First-principles data

r2SCANh run on Bi2CoFeO6 (bismuth cobalt iron oxide) (#99) finished: cell volume per atom = 13.1 Å³ per atom
r2SCAN run on Ba2LaOsO6 (C2/m) finished: largest local moment = 1.37 Bohr magnetons, saturation magnetisation μ_0M_s = 0.00 T, FM stabilisation energy against the most favourable competing order = -48 meV per magnetic atom
r2SCAN run on Ba2TiO4 (barium titanium oxide) (#40) finished: formation energy = -3.25 eV per atom [measured: Ba2TiO4 (P21/c): formation enthalpy -2243 kJ/mol]
r2SCAN run on Na2CrF4 (P21/c) (remark: the magnetic order is undecided) finished: largest local moment = 3.06 Bohr magnetons, saturation magnetisation μ_0M_s = 0.53 T, FM stabilisation energy against the most favourable competing order = 0.0 meV per magnetic atom
r2SCAN+rVV10 run on CoRuP (cobalt ruthenium phosphide) (#189) finished: formation energy = -0.47 eV per atom
HSE06 run on Y2GeTe4 (#166) finished: theoretical direct band gap = 1.65 eV
r2SCAN+rVV10 run on MgGaSe2Br (P63mc) finished: crystal density = 4.46 g/cc, ΔE vs. competing phases = 6 meV atom⁻¹, E_coh = 3.50 eV per atom
r2SCAN run on La2SiAs3 (#72) finished: magnetic moment = 0.00 μB/atom